Calculated properties

With PET-MAD-S 1.6 (machine-learned potential), we obtain for trigonal Pb<sub>5</sub>SnS<sub>5</sub>Se in P3m1, No. 156 (remark: without LO-TO splitting) a highest zone-center phonon of 245 cm⁻¹.
With DFT (r2SCAN), we obtain for rhombohedral CdIn<sub>4</sub>P<sub>4</sub>S in R3m, No. 160 a density of 4.697 g/cm³, a mean distance to the nearest neighbour of 2.534 Å, a lattice constant a of 4.172 Å, a lattice constant c of 51.19 Å and a mean distance from the P site to its 4 nearest neighbours of 2.552 Å.
With DFT (LDA), we obtain for cubic Li<sub>2</sub>AuCl in Fm-3m, No. 225 a lowest optical phonon at the zone centre (negative if imaginary) of 35.54 cm⁻¹.
With hybrid DFT (HSE06), we obtain for tetragonal Y<sub>2</sub>SiS in P4/mmm, No. 123 a formation energy of -1.6 eV per atom.
Calculations on orthorhombic ZrO<sub>2</sub> in Pca2<sub>1</sub>, No. 29 (-1% biaxial strain in the (010) plane) with PET-OMat-S (machine-learned potential) yield a volume of 11 Å³ per atom. In the lab, unstrained ZrO2 (Pca21) shows a volume of 11.28 Å³/atom (diffraction).
With rVV10, we obtain for orthorhombic YCoSi<sub>2</sub> in Cmcm, No. 63 a density of states within about 0.2 eV of the Fermi level of 0.524 states/eV per atom.
With hybrid DFT (HSE06), we obtain for chalcopyrite AgAlSe<sub>2</sub> in I-42d, No. 122 (+2% uniaxial strain along [100], other dimensions held) a theoretical band gap of 2.3 eV. In experiments on unstrained AgAlSe2 (chalcopyrite, I-42d), the band gap is 2.55 eV.
With hybrid DFT (HSE06), we obtain for rhombohedral Pb<sub>4</sub>CdSTe<sub>4</sub> in R-3m, No. 166 a theoretical band gap of 0.9 eV.
With hybrid DFT (HSE06), we obtain for hexagonal K<sub>2</sub>NaBi in P6<sub>3</sub>/mmc, No. 194 (-3% biaxial strain in the (0001) plane) a strain normal to the (0001) plane of 1.559 %.
With TM, we obtain for trigonal VMoSe<sub>3</sub>Te in P3m1, No. 156 a largest spin moment on one atom of 0.934 μB.
With DD-PBE0, we obtain for wurtzite BeTe in P63mc a theoretical band gap of 3.0 eV. Measurements on BeTe (F-43m) find a band gap of 2.8 eV (indirect).
With DFT (PBEsol), we obtain for tetragonal Ge<sub>6</sub>MoWCo<sub>4</sub> in I4/mmm, No. 139 (remark: without LO-TO splitting) a highest zone-center phonon of 237 cm⁻¹.